Calculated properties

Calculations on intermetallic Rh3Cu3Al2 (R-3m) with DFT-PBEsol yield a DOS within ~0.2 eV of EF of 0.728 states/eV per atom.
Calculations on intermetallic Fe3CoPdNi (Cm) (+2.4% uniaxial strain along [001]) with DFT-PBEsol yield a DOS within ~0.2 eV of EF of 0.869 states/eV per atom, a degree of spin polarisation around EF of -57.36 %, a maximum spin magnetic moment on a single atom of 2.691 μB, a strain energy of 4.144 meV atom⁻¹ and a uniaxial stress (+ tensile, − compressive) of 4.377 GPa.
With DFT-PBEsol, we obtain for WMoO6 (P4/mmm) (at 8 GPa) a DOS within ~0.2 eV of EF of 0.070 states/eV per atom.
Calculations on AgAlTe2 (silver aluminum telluride) (R-3m) (on the lattice of AuAlTe2) with DFT-PBE yield a DOS within ~0.2 eV of EF of 0.330 states/eV per atom and an average Fermi velocity of 5.376 10⁵ m/s.
With DFT (LDA), we obtain for intermetallic IrCuAl (F-43m) a DOS within ~0.2 eV of EF of 0.433 states/eV per atom and an average Fermi velocity of 5.099 10⁵ m/s.
Calculations on rock-salt VN (Fm-3m) with DFT (r2SCAN) yield a DOS within ~0.2 eV of EF of 0.806 states/eV per atom, an average Fermi velocity of 4.421 10⁵ m/s, a VRH shear modulus G of 175.1 GPa, a VRH-averaged elastic modulus E of 447.6 GPa, an elastic constant C11 of 658.7 GPa and an elastic constant C12 of 175.4 GPa. When VN (Fm-3m) is measured, the shear modulus is 159 GPa (isotropic average) and the Young's modulus is 380 GPa (cubic, 298 K). When VN (Fm-3m) is measured, the C11 is 533 GPa (film, line-focus acoustic microscopy) and the C12 is 135 GPa (film, line-focus acoustic microscopy).
Calculations on Y2VP2O2 (P-6m2) (at 2.5 GPa) with DFT-PBE (remark: doubtful) yield a DOS within ~0.2 eV of EF of 0.340 states/eV per atom.
With DFT-PBE, we obtain for intermetallic Nb6PtPd (P4/mmm) a DOS within ~0.2 eV of EF of 1.036 states/eV per atom.
With PBEsol+U, we obtain for GdYSb2 (R-3m) (remark: doubtful) a DOS within ~0.2 eV of EF of 0.155 states/eV per atom and a degree of spin polarisation around EF of 6.66 %.
Calculations on Co2Ag2Al3 (Cm) (+2% uniaxial strain along [001]) with BLYP yield a DOS within ~0.2 eV of EF of 0.477 states/eV per atom.
With DFT-PBE, we obtain for intermetallic Ta2Mo3Co3 (Amm2) (at 6 GPa) a DOS within ~0.2 eV of EF of 1.227 states/eV per atom.
With PBE+U+D3, we obtain for CuZnO2 (copper zinc oxide) (P3m1) a DOS within ~0.2 eV of EF of 0.587 states/eV per atom and an average Fermi velocity of 2.467 10⁵ m/s.
With GFN1-xTB (tight binding), we obtain for Nb2SSe3 (P3m1) a DOS within ~0.2 eV of EF of 1.507 states/eV per atom.
Calculations on SnSi (tin silicide) (Pmma) (-3% biaxial strain in the (010) plane, other dimensions held) with DFT-PBEsol yield a DOS within ~0.2 eV of EF of 0.152 states/eV per atom, a strain energy of 22.14 meV atom⁻¹ and an average in-plane normal stress (+ tensile, − compressive) of -4.732 GPa.
Calculations on intermetallic WMoNi2 (Pmm2) (+1.6% biaxial strain in the (100) plane, other dimensions held) with DFT (LDA) yield a DOS within ~0.2 eV of EF of 0.866 states/eV per atom.
Calculations on PtAu (R-3m) with DFT (r2SCAN) yield a DOS within ~0.2 eV of EF of 0.517 states/eV per atom, an average Fermi velocity of 7.074 10⁵ m/s, a VRH shear modulus G of 47.20 GPa, a VRH-averaged elastic modulus E of 131.7 GPa, an elastic constant C11 of 314.3 GPa and an elastic constant C12 of 167.8 GPa.